First-principles data

[r2SCAN meta-GGA] PtSnO4 (I41md), Fe replacing Pt (Fe_Pt), 12.5% Fe: cell parameter a = 6.572 Å, lattice parameter c = 6.379 Å, ⟨d⟩ from the doped site to its 6 NNs = 2.024 Å, relative change in mean atomic volume = -0.077 %
[r2SCAN meta-GGA] wurtzite cadmium(II) selenide, Ca replacing Cd (Ca_Cd), 1 in 18: cell parameter a = 4.366 Å, lattice parameter c = 7.109 Å, ⟨d⟩ from the doped site to its 4 NNs = 2.809 Å, relative change in mean atomic volume = 1.153 %
[r2SCAN meta-GGA] YScSe2 (P4/mmm): cell parameter a = 3.983 Å, lattice parameter c = 5.631 Å
[r2SCAN+rVV10] hexagonal Sb2Te: cell parameter a = 4.312 Å, lattice parameter c = 17.79 Å; vs experiment: a = 4.272, c = 17.633 Å
[r2SCAN meta-GGA] wurtzite-derived Zn2PN3, As replacing P (As_P), 1 in 6: cell parameter a = 9.373 Å, unit-cell parameter b = 5.467 Å, lattice parameter c = 4.970 Å, ⟨d⟩ from the doped site to its 4 NNs = 1.792 Å, relative change in mean atomic volume = 1.628 %
[r2SCAN meta-GGA] Zn5HgS4Te2 (R3): cell parameter a = 6.989 Å, lattice parameter c = 19.93 Å
[r2SCAN meta-GGA] AgAu5Sb (P4/mmm), Cd replacing Sb (Cd_Sb), 1 in 4: cell parameter a = 4.021 Å, lattice parameter c = 8.461 Å, ⟨d⟩ from the doped site to its 8 NNs = 2.852 Å, relative change in mean atomic volume = -0.610 %
[HSE06 hybrid DFT] ordered Sn1.5Ge1.5N4 (Imm2): cell parameter a = 6.075 Å, unit-cell parameter b = 6.131 Å, lattice parameter c = 8.602 Å, mass density = 7.111 g cm⁻³, average nearest-neighbor distance ⟨dNN⟩ = 1.986 Å, average distance from Ge to its 4 nearest neighbors = 1.990 Å
[GGA-PBEsol] CrMn2Al (P4/mmm): cell parameter a = 2.813 Å, lattice parameter c = 5.731 Å, mass density = 6.916 g cm⁻³, average nearest-neighbor distance ⟨dNN⟩ = 2.422 Å, shortest interatomic contact = 2.391 Å
[r2SCAN meta-GGA] AuNb3N (R-3m), In replacing Au (In_Au), 1 in 7: cell parameter a = 6.010 Å, lattice parameter c = 7.360 Å, ⟨d⟩ from the doped site to its 12 NNs = 3.038 Å, relative change in mean atomic volume = 0.589 %
[r2SCAN meta-GGA] Bi3PS3 (P21/m): cell parameter a = 8.247 Å, unit-cell parameter b = 4.083 Å, lattice parameter c = 11.62 Å
[r2SCAN meta-GGA] Al3NiPt (P21/m): cell parameter a = 5.052 Å, unit-cell parameter b = 4.116 Å, lattice parameter c = 7.106 Å, mass density = 7.523 g cm⁻³, average nearest-neighbor distance ⟨dNN⟩ = 2.443 Å, ∠(a, c) of the conventional cell = 90.08 deg